First-principles data

Task: estimate the GFN1-xTB (tight binding) result for wurtzite SiGe [P63mc, No. 186] ((0001) biaxial strain, ε = +3%).
Answer: average volume per atom 24.2 Å3/atom

Q: What does r2SCAN give for hcp Cd (remark: doubtful: it relaxed to a cell whose proportions differ from the given one's by over 8%)?
A: The average volume per atom is 21.9 Å3/atom.
In experiments on Cd (P63/mmc), the volume is 21.59 Å³/atom (diffraction).

Q: What does GFN1-xTB (tight binding) give for Si4C3Ge [P3m1] (at 3 GPa)?
A: The average volume per atom is 13.8 Å3/atom.

Task: estimate the CHGNet 0.3.0 (machine-learned potential) result for LiPt2 [Fd-3m].
Answer: average volume per atom 17.2 Å3/atom
Experimentally, LiPt2 (Fd-3m) has a volume of 18.29 Å³/atom (diffraction).

Q: What does PBE give for HfTiO4 [F-43m, No. 216]?
A: The average volume per atom is 27.8 Å3/atom.

Q: What does SevenNet-0 (machine-learned potential) give for M'-TaYO4 [P2/c, No. 13]?
A: The average volume per atom is 12.7 Å3/atom.
In experiments on it, the volume is 12.21 Å³/atom (diffraction).

Task: estimate the PET-MAD-S 1.6 (machine-learned potential) result for L12 Rh3Ta [Pm-3m, No. 221].
Answer: average volume per atom 14.5 Å3/atom
In the lab, it shows a volume of 14.38 Å³/atom (diffraction).

Q: What does r2SCAN give for TaW2N3 [R32] (+3% biaxial strain in the (0001) plane)?
A: The average volume per atom is 10.9 Å3/atom.

Task: estimate the PBEsol result for In5AlAs6 [Cm, No. 8] (-3% strain applied along the [010] axis).
Answer: average volume per atom 26.8 Å3/atom

Task: estimate the r2SCAN result for RhIr [P4/mmm, No. 123].
Answer: average volume per atom 14.0 Å3/atom

Task: estimate the PBEsol result for Nb3Ta2HfC6 [Cm, No. 8] ((100) biaxial strain, ε = +3%).
Answer: average volume per atom 11.6 Å3/atom

Task: estimate the PBEsol result for Ni2PtCo2 [R3m, No. 160] ((0001) biaxial strain, ε = -1.2%).
Answer: average volume per atom 11.4 Å3/atom